First-principles data

CaCrTaO$_{5}$ (C2/c) | r2SCAN | net magnetization 0.00 μ_B/atom
AuGaCl$_{4}$ (C2/m) | LDA | calculated band-gap energy 0.84 eV
Ru2N (R-3m) | PW91 | electronic density of states near the Fermi level (within about 0.2 eV) 1.089 states/eV per atom | Fermi velocity averaged over the Fermi surface 4.258 10⁵ m/s
TiTaSiGe (Pmmm), -4.5% biaxial strain in the (001) plane, other dimensions held | AM05 (remark: doubtful: the average over energy may be far from the value at the Fermi level itself, and can even change the other way) | electronic density of states near the Fermi level (within about 0.2 eV) 0.485 states/eV per atom
CsCl-type NiGa | LDA | V/N 11.5 A^3/atom [measured: volume 12.02 Å³/atom (diffraction)]
HfZrSe$_{4}$ (P2$_{1}$/c) | LDA (remark: doubtful: it includes the strain energy of another functional's geometry) | ΔE relative to R$\bar{3}$m -131.2 meV/atom
CdHgTe$_{2}$ (Cm), Cm order with 56% unlike pairs | PBEsol | E − E(Cm order, 39% unlike pairs) 0.850 meV/atom
LiPd$_{2}$Tl (I4/mmm) | r2SCAN | electronic density of states near the Fermi level (within about 0.2 eV) 0.243 states/eV per atom | Fermi velocity averaged over the Fermi surface 10.11 10⁵ m/s